SrYCuS3 (space group Cmcm, No. 63) was studied in HSE06, where its theoretical E_g (direct) equals 2.514 eV.
LiInF4 (space group Cmmm, No. 65) (in the unit cell of LiGaF4) was studied in HSE06, where its theoretical E_g (direct) equals 7.412 eV.
Cs2Ga2As2O (space group C2/m) (+2.25% shear strain between [100] and [010]) was studied in HSE06, where its theoretical E_g (direct) equals 1.751 eV, its E_strained − E_unstrained equals 0.998 meV atom⁻¹ and its τ equals 0.526 GPa.
Mg3ZnSi2O8 (space group Cm, No. 8) (uniaxial strain ∥ [001]: +3%) was studied in r²SCAN, where its theoretical E_g (direct) equals 4.385 eV.
Within TPSSh, GeGaSbSe (space group P3m1, No. 156) is found to have a theoretical E_g (direct) of 0.786 eV.
Within PBEsol, Ga2S2Te (space group I4_1md, No. 109) (uniaxial strain ∥ [100]: -3%) is found to have a theoretical E_g (direct) of 1.920 eV.
Within HSE06, Ge2C (space group I-4m2, No. 119) (in the unit cell of Si2C) is found to have a theoretical E_g (direct) of 0.620 eV.
Pb2HfZrO6 (space group P1, No. 1) (pressure: 6 GPa) was studied in HSE06, where its theoretical E_g (direct) equals 3.756 eV.
MgZnO2 (space group Pmmn) (at 4 GPa) was studied in M11, where its theoretical E_g (direct) equals 11.46 eV. Experimentally, MgZnO2 (alloy, P63mc) has a band gap of 4.5 eV (film).
ZrSn2S2Se4 (space group C2/m, No. 12) was studied in rev-vdW-DF2 (remark: doubtful: the gap is so narrow that the bands may be crossed or inverted), where its theoretical E_g (direct) equals 0.236 eV.
Within RS-DDH, YVO4 (space group Cmcm, No. 63) is found to have a theoretical E_g (direct) of 5.648 eV. In the lab, YVO4 (I41/amd) shows a band gap of 3.8 eV.
Cd5S3Te2 (space group Imm2, No. 44) was studied in HSEsol, where its theoretical E_g (direct) equals 0.984 eV.
ZrS2 (space group R-3m, No. 166) was studied in PBE0, where its theoretical E_g (direct) equals 3.109 eV.
Within HSE06+D3(BJ), Hf2TiS5Se (space group Cm, No. 8) is found to have a theoretical E_g (direct) of 1.045 eV, a directionally averaged hole effective mass (harmonic mean) of 0.499 m_0, a Hill-averaged shear modulus G_H of 33.91 GPa, a modulus of elasticity (Hill average) of 81.85 GPa and a VRH Poisson's ratio of 0.207.
CaAl2S4 (space group I422, No. 97) was studied in WC, where its theoretical E_g (direct) equals 3.506 eV. When CaAl2S4 (Fddd) is measured, the band gap is 4.83 eV (single crystal, 13 K, optical absorption).
Within PBEsol0, orthorhombic tridymite (SiO2) (space group C2221) (-2% uniaxial strain along [001]) is found to have a theoretical E_g (direct) of 8.209 eV. Experiment gives unstrained SiO2 (P42/mnm) an optical gap of 8.75 eV (single crystal, 290 K, optical absorption threshold).
Within TASK, In2AlGaSe4 (space group P1, No. 1) (+1.6% biaxial strain in (001), no Poisson relaxation) is found to have a theoretical E_g (direct) of 1.839 eV.
Mg3N2 (space group R-3c) was studied in HSE06, where its theoretical E_g (direct) equals 2.293 eV. Experimentally, Mg3N2 (Ia-3) has a band gap of 2.8 eV.
Within HSE06, GaAl2N3 (space group I4/mmm, No. 139) (-1.6% isotropic strain within the (001) plane) is found to have a theoretical E_g (direct) of 5.181 eV. In the lab, GaAl2N3 (alloy, P63mc) shows a band gap of 4.87 eV (film, optical transmittance and reflectance).
Within SOGGA, Mg3Zn5O8 (space group P3m1) is found to have a theoretical E_g (direct) of 1.198 eV.
Within HISS, AgZnVO4 (space group I-4) is found to have a theoretical E_g (direct) of 4.885 eV, a Hill-averaged shear modulus G_H of 18.33 GPa, a modulus of elasticity (Hill average) of 50.07 GPa, an elastic tensor component C11 of 82.52 GPa, an elastic tensor component C12 of 44.42 GPa and an elastic tensor component C13 of 55.85 GPa.
Within HSE06, Fr2PdH6 (space group Fm-3m, No. 225) (pressure: 4 GPa) is found to have a theoretical E_g (direct) of 4.118 eV.
Within HSE06, BeCdSn2Sb4 (space group I-4, No. 82) is found to have a theoretical E_g (direct) of 0.596 eV and a directionally averaged hole effective mass (harmonic mean) of 0.096 m_0.
MgZn2O3 (space group I4/mmm, No. 139) (pressure: 1.5 GPa) was studied in GW (G0W0@r²SCAN), where its theoretical E_g (direct) equals 4.718 eV. Experimentally, MgZn2O3 (alloy, P63mc) has a band gap of 3.99 eV (film, optical transmission).
TiSiO4 (space group Pnc2, No. 30) was studied in SCAN, where its theoretical E_g (direct) equals 3.168 eV.
Cu2CdSiSeTe3 (space group Cm, No. 8) (uniaxial strain ∥ [100]: -1%) was studied in LDA, where its theoretical E_g (direct) equals 0.234 eV.
Within PBEsol0, Al4PAs2Sb (space group I-4, No. 82) is found to have a theoretical E_g (direct) of 2.291 eV.
Within HSE06, ScIn3O6 (space group R3, No. 146) is found to have a theoretical E_g (direct) of 3.812 eV.
Within r²SCAN, HgCd3S4 (space group R3m) (on the lattice of HgZn3S4) is found to have a theoretical E_g (direct) of 1.210 eV.
Within HSE06, KHClI (space group Pm, No. 6) (pressure: 4 GPa) is found to have a theoretical E_g (direct) of 4.855 eV.
Within PBEsol, CsAcSe2 (space group P6_3/mmc, No. 194) (-0.8% isotropic strain within the (11-20) plane) is found to have a theoretical E_g (direct) of 2.426 eV.
Within r²SCAN+D3(BJ)-ATM, Bi4O7 (space group P-1, No. 2) is found to have a theoretical E_g (direct) of 1.648 eV. When Bi4O7 (P-1) is measured, the band gap is 1.89 eV (optical gap quoted from earlier work).